DFT results

Calculations on Ti3O (titanium oxide) (P-31m, trigonal) with anisotropic Eliashberg theory in PBEsol yield a superconducting temperature by anisotropic Eliashberg theory of 1.4 K.
With DFT-r2SCAN, we obtain for Sc4Se4S (P-1) a net moment of 0.00 μB per atom.
Calculations on SiC (P6_3/mmc, hexagonal) with DFT-HSE06 yield a calculated band gap of 1.72 eV. When SiC (4H, P63mc) is measured, the band gap is 3.2 eV (scanning tunnelling spectroscopy).
With DFT-r2SCAN, we obtain for CsPd4P3 (cesium palladium phosphide) (P4/mmm, tetragonal) a volume of 20.5 Å³ per atom.
With r2SCAN+rVV10, we obtain for SnTl2Sb2Se6 (P-3, trigonal) a net moment of 0.00 μB per atom.
Calculations on Na3TaO4 (sodium tantalum oxide) (C2/m, monoclinic) with DFT-r2SCAN yield a static permittivity of 6.6.
With r2SCAN+rVV10, we obtain for NaSmSe2 (sodium samarium selenide) (R3m, rhombohedral) a volume of 27.0 Å³ per atom.
Calculations on V2O5 (P4/n) with derived from perturbation theory for the dielectric response (r2SCAN) yield a largest principal refractive index of 2.53 and a largest principal Born charge of V of 8.08 e.
With DFT-r2SCAN, we obtain for Sn2SiSe4 (Pc) a holes' distance to the next band at their edge of 0.05 eV, an electrons' least distance to the next band, among the states near their edge of 0.02 eV, a holes' least distance to the next band, among the states near their edge of 0.02 eV, a distance from the electrons' edge to the other spin's of 0.00 eV, a distance from the holes' edge to the other spin's of 0.00 eV and a mean mass of the heavier carrier of 0.93 mₑ.
With r2SCAN+rVV10, we obtain for LiSH (R3m) a mean electron mass of 0.70 electron masses.
With r2SCAN+rVV10, we obtain for SnAs2S (Pmn2_1, orthorhombic) a hole mass in the heaviest direction of 0.60 mₑ, a holes' distance to the next band at their edge of 0.65 eV, an electrons' least distance to the next band, among the states near their edge of 0.90 eV, a holes' least distance to the next band, among the states near their edge of 0.28 eV, an electron mass in the lightest direction within the layers of 0.43 mₑ and a ratio of the heaviest to the lightest electron mass within the layers of 1.5.
With DFT-r2SCAN, we obtain for CuLi2BSb2 (P-4m2, tetragonal) a net moment of 0.00 μB per atom.
Calculations on In3Hf2CCl2 (P-3m1, trigonal) (wavelength: 633, thickness: 10) with r2SCAN+rVV10, from the optical spectrum yield a plasma energy of the free electrons of 5.04 eV.
Calculations on Ca2MgAl3 intermetallic (P6_3/mmc, hexagonal) with DFT-r2SCAN yield a volume of 22.6 Å³ per atom.
Calculations on MgIn2Se4 (R-3m) with r2SCAN+rVV10 with independent particles and HSE06's gap, where absorption reaches 1 per μm (remark: 0.63 eV above the gap) yield a photon energy at which absorption reaches 1 per μm of 1.92 eV.
Calculations on ordered Mg0.5Hg0.5O (R-3m, rhombohedral) (temperature: 300, bands: hse06, doping: 19) with r2SCAN's bands fitted to HSE06's (with spin-orbit coupling) yield a band gap of the bands used, in HSE06 with spin-orbit coupling, negative for an overlap of 3.17 eV.
With DFT-r2SCAN, we obtain for BaBe2N2 (barium beryllium nitride) (I4/mcm, tetragonal) (temperature: 300) a lattice thermal conductivity in its best direction at 300 K by the Boltzmann equation in r2SCAN of 17.05 W/(m K), a lattice thermal conductivity in r2SCAN at 300 K in the worst direction of 5.50 W/(m K), a ratio of the lattice thermal conductivity in r2SCAN at 300 K in the best direction to that in the worst of 3.1, a mean lattice thermal conductivity with one isotope of each element at 300 K by the Boltzmann equation in r2SCAN of 13.26 W/(m K), a mean width of the phonons, as a share of their frequency, at 300 K by the Boltzmann equation in r2SCAN of 1.6 % and a share of the lattice thermal conductivity that is tunnelling between modes at 300 K by the Boltzmann equation in r2SCAN of 2 %.
Calculations on Li2SmCuAs2 (lithium samarium copper arsenide) (P6_3mc, hexagonal) (temperature: 300) with Boltzmann equation in r2SCAN yield a mean lattice thermal conductivity at 300 K by the Boltzmann equation in r2SCAN of 4.34 W/(m K), a lattice thermal conductivity in r2SCAN at 300 K in the worst direction of 2.41 W/(m K), a ratio of the lattice thermal conductivity in r2SCAN at 300 K in the best direction to that in the worst of 2.2, a mean width of the phonons, as a share of their frequency, in r2SCAN at 300 K of 2.1 % and a share of the lattice thermal conductivity that is tunnelling between modes at 300 K by the Boltzmann equation in r2SCAN of 2 %.
Calculations on Mn2Fe3B4 (manganese iron boride) (Immm, orthorhombic) with DFT-r2SCAN yield a volume of 9.0 Å³ per atom.
Calculations on Ba2TaSbO6 (R3) with DFT-r2SCAN yield a calculated least direct gap of 3.06 eV.
With r2SCAN+rVV10, we obtain for CsBaI3 (cesium barium iodide) (Pnma, orthorhombic) (temperature: 300) a lattice thermal conductivity in its best direction at 300 K by the Boltzmann equation in r2SCAN of 0.52 W/(m K), a lattice thermal conductivity in its worst direction at 300 K by the Boltzmann equation in r2SCAN of 0.47 W/(m K), a ratio of the best direction's lattice thermal conductivity to the worst's at 300 K by the Boltzmann equation in r2SCAN of 1.11, a mean lattice thermal conductivity with one isotope of each element at 300 K by the Boltzmann equation in r2SCAN of 0.49 W/(m K), a mean width of the phonons, as a share of their frequency, in r2SCAN with dispersion forces at 300 K of 3.9 % and a share of the lattice thermal conductivity that is tunnelling between modes in r2SCAN with dispersion forces at 300 K of 25 %.
With r2SCAN+rVV10, we obtain for PbFCl-type ZrOS a net moment of 0.00 μB per atom.
Calculations on BiOBr (Pnma) with DFT-HSE06 yield a calculated least direct gap of 3.82 eV. Measurements on BiOBr (P4/nmm) find a smallest direct gap of 3.0 eV (293 K, optical absorption).
Calculations on PbTa2Se4 (lead tantalum selenide) (R3m, rhombohedral) with DFT-r2SCAN yield a volume of 23.9 Å³ per atom.